{"formula": "CaSiN2", "sg": "Cmce", "xc": "HSE06 hybrid DFT", "computed direct band gap [eV]": 3.42, "experiment": "CaSiN2 (Pbca): optical gap 4.5 eV (at an unstated temperature, by diffuse reflectance)"}
{"formula": "monoclinic calcium nitride (Ca3N2)", "sg": "C2/m, monoclinic", "xc": "HSE06 hybrid DFT", "computed direct band gap [eV]": 2.48, "experiment": "Ca3N2 (α, anti-bixbyite, Ia-3): band gap 1.55 eV"}
{"formula": "monoclinic SrMn4O8", "sg": "C2/m, monoclinic", "xc": "HSE06 hybrid DFT", "computed direct band gap [eV]": 2.95, "D_calc [g/cm³]": 4.05, "energy above the convex hull of competing phases [meV atom⁻¹]": 1}
{"formula": "MgCdSeS", "sg": "P3m1", "xc": "HSEsol", "computed direct band gap [eV]": 2.35, "bandgap calculated with spin–orbit coupling (SOC) [eV]": 2.22, "D_calc [g/cm³]": 4.09, "energy above the convex hull of competing phases [meV atom⁻¹]": 64}
{"formula": "half-Heusler LiMgSb", "xc": "HSE06 hybrid DFT", "computed direct band gap [eV]": 2.26, "bandgap calculated with spin–orbit coupling (SOC) [eV]": 1.27}
{"formula": "Zn2Si2AsP3", "sg": "C2", "xc": "HSE06 hybrid DFT", "computed direct band gap [eV]": 1.88, "bandgap calculated with spin–orbit coupling (SOC) [eV]": 1.86}
{"formula": "orthorhombic HgCd2Se2S", "sg": "Cmc21, orthorhombic", "xc": "HSE06 hybrid DFT", "computed direct band gap [eV]": 1.20, "bandgap calculated with spin–orbit coupling (SOC) [eV]": 1.11}
{"formula": "cubic MgMo2O4", "sg": "Fd-3m, cubic", "xc": "HSE06 hybrid DFT", "computed direct band gap [eV]": 2.62, "D_calc [g/cm³]": 5.71, "energy above the convex hull of competing phases [meV atom⁻¹]": 121}
{"formula": "kyawthuite (bismuth antimonate)", "xc": "HSE06 hybrid DFT", "computed direct band gap [eV]": 4.41}
{"formula": "rhombohedral SnP2Se6", "sg": "R3, rhombohedral", "xc": "HSE06 hybrid DFT", "computed direct band gap [eV]": 1.58}
{"formula": "rhombohedral MgCdO2", "sg": "R-3m, rhombohedral", "xc": "HSE06 hybrid DFT", "computed direct band gap [eV]": 3.42}
{"formula": "trirutile V2WO6", "xc": "r2SCAN meta-GGA", "computed direct band gap [eV]": 0.24}
{"formula": "Ca2TeO5", "sg": "C2/c", "xc": "HSE06 hybrid DFT", "computed direct band gap [eV]": 4.54}
{"formula": "monoclinic SrCa(O2)2", "sg": "C2/m, monoclinic", "xc": "r2SCAN meta-GGA", "computed direct band gap [eV]": 2.90}
{"formula": "NaSi2O4(OH)", "sg": "C2/m", "xc": "HSE06 hybrid DFT", "computed direct band gap [eV]": 6.52}
{"formula": "monoclinic Tl2HfS3", "sg": "P21/m, monoclinic", "xc": "HSE06 hybrid DFT", "computed direct band gap [eV]": 1.82, "bandgap calculated with spin–orbit coupling (SOC) [eV]": 1.35}